r2SCAN predicts that berthierite (FeSb$_2$S$_4$) has a mean atomic volume of 20 A^3/atom. In experiments on it, the volume is 21.65 Å³/atom (diffraction).
PBEsol gives BST50 in #123 (+2.4% equibiaxial strain in (100)) a mean atomic volume of 13 A^3/atom.